Computed values

| Compound | Space group | System | experimental value | Functional | Remark | Computed band gap [eV] |
|---|---|---|---|---|---|---|
| CaO | - | - | band gap = 6.9 eV (rocksalt) | r2SCAN+rVV10 | - | 4.2 |
| LaScO2Se | Cmcm | - | - | HSE | - | 3.1 |
| Cs₂Cu₂HfSe₄ | P2, monoclinic | C222 chemical order, 50% hetero-pairs | - | GGA-PBEsol | doubtful: it relaxed to a cell whose proportions differ from the given one's by over 8% | 1.3 |
| C₃₆H₂₂Br₃N₁₀ | P1̄, triclinic | at p = 0.5 GPa | - | r2SCAN+D4 | doubtful: so small a gap may close between the k-points | 0.0 |
| SrCdCr₂O₈ | I4̄m2, tetragonal | - | - | HSE | - | 3.9 |
| monoclinic ZrO₂ | P2₁/c, monoclinic | [100]–[010] shear strain: +6.75% | unstrained ZrO2 (P21/c): band gap = 5.5 eV | MN15 | - | 7.0 |
| InAlP2 | P-4m2 | at 2 GPa | Al0.5In0.5P (alloy, F-43m): smallest direct gap = 2.69 eV (film, 5 K) | AM05 | - | 1.5 |
| In₅Br₄I | C2/m, monoclinic | - | - | DD-PBE0 | - | 1.9 |
| Ti₄VAl₃ | I4/mmm, tetragonal | - | - | MN15-L | - | 0.0 |
| Ga₆AlInAs₇Sb | Cm, monoclinic | uniaxial strain ε = -1.5% along [001] | - | vdW-DF2 | doubtful: the gap is so narrow that the bands may be crossed or inverted | 0.1 |
| Mg₃Al₂SiO₈ | Cm, monoclinic | - | - | r²SCAN | - | 4.3 |
| Lu₈AsP₃Sb₄ | I4/mmm, tetragonal | - | - | HSE03 | - | 0.0 |
| Ti₂Al₃Co₃ | R3̄m, rhombohedral | - | - | BEEF-vdW | - | 0.0 |
| NbCrP | P6̄2m, hexagonal | - | - | HSE | - | 0.0 |
| CoNiV2Sb4 | P-3m1 | -1.5% biaxial strain in the (0001) plane | - | GGA-PBEsol | - | 0.0 |
| C₈H₂₆Ga₂N₄ | P1̄, triclinic | - | - | rVV10 | - | 3.2 |
| Pb₂NbTaO₆ | P4/mmm, tetragonal | at p = 8 GPa | - | r²SCAN | - | 0.0 |
| AlGa₃S₄Br₄ | Cm, monoclinic | - | - | r2SCAN+D3(BJ) | - | 2.8 |
| cubic CdSe | F4̄3m, cubic | under biaxial strain of +1.6% in the (110) plane | unstrained CdSe (zincblende, F-43m): band gap = 1.7 eV (300 K) | AM05 | - | 0.4 |
| BSc3N4 | Imm2 | - | - | HSE12s | - | 2.8 |
| Ga | R3̄m, rhombohedral | -2.25% biaxial strain in (0001), no Poisson relaxation | unstrained Ga (phase not stated): band gap = 0 eV (a metal, no gap) | HSE | - | 0.0 |
| Ga₆AlBN₄As₄ | P1, triclinic | - | - | GGA-PBEsol | - | 0.0 |
| Gd2S3-type Y₂O₃ | - | uniaxial strain ε = -1% along [010] | unstrained Y2O3 (Ia-3): band gap = 5.6 eV (approximate) | r²SCAN | - | 3.3 |
| MgZrPt₄Ga₂ | Amm2, orthorhombic | under biaxial strain of +2% in the (001) plane | - | GGA-PBEsol | - | 0.0 |
| S | P2₁/c, monoclinic | at p = 2 GPa | S (orthorhombic, Fddd) at ambient pressure: band gap = 2.6 eV | HSE06+D3(BJ) | - | 3.1 |
| V₃Fe₂Co₃ | Pm, monoclinic | at the lattice parameters of Mn₃Fe₂Co₃ | - | GGA-PBEsol | - | 0.0 |
| Hf₂MnPt₉ | P4/mmm, tetragonal | - | - | PBEsol+DMFT | - | 0.0 |
| Mo₆Al₇ | R3̄m, rhombohedral | uniaxial strain ε = -2% along [0001] | - | r²SCAN | - | 0.0 |
| Be2Ge2P3Sb | C2 | on the lattice of Be2Ge2P3As | - | r²SCAN | - | 0.5 |
| C₆N₁₂O₁₆ | P2₁/c, monoclinic | - | - | r2SCAN+D3(BJ)-ATM | - | 3.0 |
| Pd2CuIn | P4/mmm | +2% biaxial strain in the (110) plane, other dimensions held | - | HSE | - | 0.0 |
| Fe₂NiSn₃ | Cmmm, orthorhombic | - | - | HSE | - | 0.0 |